HSE03 run on Pb3CdSSe3 (space group R3m), neutral point defect Pb_S, 32-atom cell finished: computed max. energy gap near E_F = 0.485 eV, computed gap between the highest occupied and lowest unoccupied levels = 0.028 eV
PBEsol run on MnP-type IrSi (space group Pnma), (001) surface, 12.5 Å film finished: average nearest-neighbor distance = 2.394 Å, slab thickness between the outermost nuclei = 11.36 Å, shortest nearest-neighbor distance = 2.379 Å
r2SCAN run on In2GaSb3 (space group P3m1), neutral point defect V_In (site 2 of 2), 24-atom cell finished: mean outward relaxation of the nearest neighbours around the defect = -0.316 Å, maximum atomic displacement in the host lattice = 0.341 Å
PBEsol run on w-BN (space group P63mc), (11-20) surface, 3.8 Å film finished: computed VBM–CBM gap = 2.10 eV [measured: bulk BN (h-BN, P63/mmc): band gap 6.1 eV]
r2SCAN run on Sc3In2N5 (space group I4/mmm), (110) surface, 6.9 Å film finished: electron affinity = 3.26 eV
PBEsol run on Mg4AlSb (space group R-3m) finished: density of states N(E) averaged over approximately E_F ± 0.2 eV = 0.239 states/eV per atom
TPSS run on ordered Hf1.5Zr0.5CN (space group I4/mmm), point defect S_N, 1 in 8 (remark: doubtful: it includes the strain energy of another functional's geometry) finished: substitution energy = 2.11 eV
PBEsol run on Sc4YN5 (space group C2/m) finished: computed gap between the highest occupied and lowest unoccupied levels = 0.000 eV
PBEsol run on Hf4PtCd (space group C2/m) finished: shortest nearest-neighbor distance = 2.856 Å
PBEsol+D3 run on ordered Al1.5In0.5O3 (space group R3) finished: formation energy per atom = -2.73 eV atom⁻¹
optB88-vdW run on ZnSiN2 (space group R3m) (remark: doubtful: it includes the strain energy of another functional's geometry) finished: formation energy per atom = -0.75 eV atom⁻¹
LDA run on VN(110) (space group F-43m), 4.6 Å film finished: density of states N(E) averaged over approximately E_F ± 0.2 eV = 0.937 states/eV per atom
LDA run on Sn2Si3C2Ge3 (space group R3m), (11-20) surface, 3.7 Å film (remark: doubtful: the gap is so narrow that the bands may be crossed or inverted) finished: computed VBM–CBM gap = 0.05 eV
PET-MAD-S 1.6 (machine-learned potential) run on Ti2TaRuAl8 (space group Amm2), neutral point defect Ta_Ti (site 2 of 2), 36-atom cell, from the pure elements finished: defect formation enthalpy ΔH_f = 0.64 eV
PET-OMAD-S (machine-learned potential) run on Zr3Se2S4, two-dimensional (2D) nanosheet (remark: doubtful: the cell and its end members may not have kept one structure) finished: mixing energy relative to isostructural ZrSe2 and ZrS2 sheets = -1.738 meV/atom
PBE run on CuAlTe2(110) (space group I-42d), 8.6 Å film finished: E_surf = 0.32 J/m²
MACE-MPA-0 (machine-learned potential) run on CoRuSi4 (space group P4/mmm) finished: V/N = 13.9 Å3/atom
PBE run on SnGe2N4 (space group Cc), point defect Fe_Ge (site 2 of 2), 12.5% Fe finished: total spin magnetic moment of the cell = 4.001 Bohr magnetons, maximum local spin moment = 3.148 Bohr magnetons
LDA run on Si2P2O(010) (space group Cmc21), 12.7 Å film finished: electron affinity = 4.22 eV
Stillinger-Weber (force field) run on ordered HgSe0.4Te0.6 (space group C2) finished: bulk elastic modulus = 46 GPa
HSE03 run on FeSi-type RuSi (space group P213), neutral point defect V_Ru, 32-atom cell (remark: doubtful: the step to a band edge, which was taken from another method's bands, may not hold here) finished: computed max. energy gap near E_F = 0.524 eV, computed gap between the highest occupied and lowest unoccupied levels = 0.000 eV [measured: undoped RuSi (P213): band gap 0.31 eV (activated resistivity)]
LDA+U run on cubic BaZrO3 (space group Pm-3m) finished: V/N = 14.3 Å3/atom [measured: volume 14.73 Å³/atom (diffraction)]
HSE03 run on ScGaZnO4(11-20) (space group R3m), 8.2 Å film finished: computed VBM–CBM gap = 3.94 eV
PBE run on ScVB2 (space group P21/m) finished: density of states N(E) averaged over approximately E_F ± 0.2 eV = 0.631 states/eV per atom
PBEsol run on alpha-quartz SiO2 finished: V/N = 12.8 Å3/atom [measured: volume 12.58 Å³/atom (diffraction)]
PBEsol run on KMgP (space group Cmme), neutral Cu interstitial, under -4.5% of biaxial strain in the (110) plane (on the ordered crystal's own axes), 24-atom cell finished: maximum atomic displacement in the host lattice = 0.507 Å
PBE run on AgAlTe2(11-20) (space group P3m1), 8.8 Å film finished: ionization potential (IP) = 5.25 eV
SevenNet-0 (machine-learned potential) run on tetragonal perovskite PbTiO3, neutral point defect V_Ti, 30-atom cell, from the pure elements finished: defect formation enthalpy ΔH_f = 11.65 eV
PBEsol run on Na2ZnHfO4(010) (space group C2/m), 7.8 Å film finished: computed VBM–CBM gap = 1.62 eV
PBEsol run on MgZnSe2 (space group R-3m), neutral Mg interstitial, 28-atom cell (remark: doubtful) finished: computed gap between the highest occupied and lowest unoccupied levels = 0.016 eV
PBE+D3 run on Sb4Se3Te3 (space group Pm), sheet, 2 layers (remark: doubtful) finished: ionization potential (IP) = 5.19 eV
PBEsol run on NbRuAl2(100) (space group I-4m2), 5.9 Å film finished: E_vac − E_F = 4.50 eV